| Compound | Symmetry | System | Functional | Remark | Result | experiment |
|---|---|---|---|---|---|---|
| TaVSi2As2 | P4mm, #99 | +3.6% biaxial strain parallel to (110), zero out-of-plane strain | PET-OMAD-S (machine-learned potential) | - | energy relative to the unstrained structure 43.85 meV atom⁻¹; mean in-plane normal stress in the tension-positive convention 11.92 GPa | - |
| RbVS2O8 | C2/m, #12 | using the KVS2O8 cell parameters | hybrid DFT (HSE06) | - | largest local magnetic moment (spin contribution) 1.864 μB | - |
| VRhAuZn | I-4m2, #119 | using the TaRhAuZn cell parameters | DFT-PBEsol | - | calculated VBM–CBM gap 0.0 eV | - |
| ZnIr2Ge | Fm-3m | - | LDA (VWN) | - | D(E) averaged from about 0.2 eV below to about 0.2 eV above E_F 0.398 states/eV per atom | - |
| C10H2F4O2Se | P-1 | - | r2SCAN+D3(BJ) | doubtful | orientationally averaged effective hole mass (harmonic average) 7.229 m₀ | - |
| Rb2MnBr4 | Fmmm | - | DFT (r2SCAN) | - | orientationally averaged effective hole mass (harmonic average) 1.718 m₀; largest local magnetic moment (spin contribution) 4.467 μB | - |
| YRu2Hg3 | P6/mmm, #191 | - | rev-vdW-DF2 | - | D(E) averaged from about 0.2 eV below to about 0.2 eV above E_F 0.988 states/eV per atom; spin polarization P close to the Fermi level -7.35 %; largest local magnetic moment (spin contribution) 0.757 μB | - |
| MgMn2Pt9 | P4/mmm, #123 | - | DFT-PBEsol | - | D(E) averaged from about 0.4 eV below to about 0.4 eV above E_F 0.776 states/eV per atom; spin polarization P close to the Fermi level 22.13 %; largest local magnetic moment (spin contribution) 3.683 μB | - |
| TiAuAl | P63/mmc, #194 | - | EAM (force field) | doubtful: it relaxed to a cell whose proportions differ from the given one's by over 8% | mean atomic volume 18 Å3/atom | - |
| NbRu8 | I4/mmm, #139 | - | PET-MAD-S 1.6 (machine-learned potential) | - | elastic modulus C44 163.6 GPa; isotropic Poisson ratio (VRH) 0.307; v_L (polycrystal) 5.769 km/s; isotropic aggregate V_S 3.043 km/s; Debye temperature from elastic constants 419.6 K | - |
| BaSrRu2O6 | Imm2, #44 | +1.5% [001] uniaxial strain | DFT (LDA) | - | D(E) averaged from about 0.2 eV below to about 0.2 eV above E_F 0.704 states/eV per atom; spin polarization P close to the Fermi level 0.61 %; largest local magnetic moment (spin contribution) 0.906 μB | - |
| Mg4S2I3Br | Cm, #8 | - | r2SCAN+D3(BJ) | - | density ρ 3.999 g/cm3; avg. NN distance r_NN 2.718 Å; a-axis length 20.89 Å; unit cell dimension b 3.887 Å; unit-cell edge length c 6.713 Å; conventional unit cell angle β 108.6 deg | - |
| Y3ScIn4 | Im-3m, #229 | using the Y3ScAl4 cell parameters | hybrid DFT (HSE06) | - | D(E) averaged from about 0.2 eV below to about 0.2 eV above E_F 0.269 states/eV per atom | - |
| NaSc2BiO6 | R3, #146 | - | DFT-PBEsol | - | elastic modulus C33 180.4 GPa; elastic modulus C44 55.74 GPa; isotropic Poisson ratio (VRH) 0.298; v_L (polycrystal) 6.036 km/s; isotropic aggregate V_S 3.236 km/s; Debye temperature from elastic constants 460.6 K | - |
| CeFeC2 | Cc, #9 | - | hybrid DFT (HSE06) | - | calculated VBM–CBM gap 0.5 eV | - |
| Sc3GaAl4N8 | Cm, #8 | (010)-plane biaxial strain: +1% | hybrid DFT (HSE06) | - | mean atomic volume 12 Å3/atom | - |
| Ir6InAl | P4/mmm, #123 | - | DFT (LDA) | - | D(E) averaged from about 0.2 eV below to about 0.2 eV above E_F 1.041 states/eV per atom | - |
| Cu2In2Te3S | C2, #5 | +0.8% [001] uniaxial strain | hybrid DFT (HSE06) | - | maximum first-shell In–neighbour separation r_max 2.816 Å; mean transverse normal strain -0.300 % | - |
| Mn2SnAl | P4/mmm, #123 | - | MACE-MPA-0 (machine-learned potential) | doubtful: the cell is unstable against strain in DFT | elastic modulus C11 84.24 GPa; elastic modulus C12 96.52 GPa; elastic modulus C13 64.00 GPa; elastic modulus C33 148.5 GPa; elastic modulus C44 49.63 GPa | - |
| Cs2CaCd2S4 | C2/m | - | DFT-PBEsol | - | formation enthalpy -1.2 eV atom⁻¹ | - |
| LaClAt2 | R3m, #160 | - | PET-MAD-S 1.6+D3(BJ) (machine-learned potential) | - | mean atomic volume 39 Å3/atom | - |
| Nb3Ru3Ge2Si | P31m | - | rVV10 | - | calculated VBM–CBM gap 0.0 eV | - |
| Ni3Sn | P63/mmc | +2% uniaxial strain along [0001] | MN15-L | - | D(E) averaged from about 0.2 eV below to about 0.2 eV above E_F 0.556 states/eV per atom | - |
| Cd2Sn2Sb3P | C2, #5 | - | PET-MAD-S 1.6 (machine-learned potential) | - | mean atomic volume 32 Å3/atom | - |
| ThFe2Si2 | I4/mmm, #139 | -2.4% [100] uniaxial strain | DFT (r2SCAN) | - | calculated VBM–CBM gap 0.0 eV | - |
| V3Te4Se2 | P3m1 | - | rVV10 | - | formation enthalpy -0.3 eV atom⁻¹ | - |
| lithium trichlorostannate (LiSnCl3) | Pm, #6 | - | DFT-PBEsol | - | orientationally averaged effective hole mass (harmonic average) 2.271 m₀; polycrystalline shear modulus in the Voigt-Reuss-Hill approximation 4.35 GPa; E_VRH 11.72 GPa; isotropic Poisson ratio (VRH) 0.347; v_L (polycrystal) 2.571 km/s | - |
| hexagonal lanthanum sesquioxide | P-3m1, #164 | +5.4% [11-20]/[1-100] shear strain | WC | - | energy relative to the unstrained structure 6.858 meV atom⁻¹; shear stress 2.529 GPa | - |
| GdAlH6 | R-3m, #166 | - | DFT (r2SCAN) | - | calculated VBM–CBM gap 2.2 eV | - |
| InSH | Pm, #6 | -2% [001] uniaxial strain | PET-MAD-S 1.6+D3(BJ) (machine-learned potential) | doubtful | energy relative to the unstrained structure 1.685 meV atom⁻¹; tension-positive uniaxial stress -1.210 GPa | - |
| beta-stannous sulfide | - | +0.8% [010] uniaxial strain | rev-vdW-DF2 | - | mean atomic volume 24 Å3/atom | unstrained SnS (Pnma): volume = 24.19 Å³/atom (diffraction) |
| MgScPt4Si2 | Amm2, #38 | - | DFT-PBEsol | - | D(E) averaged from about 0.2 eV below to about 0.2 eV above E_F 0.299 states/eV per atom | - |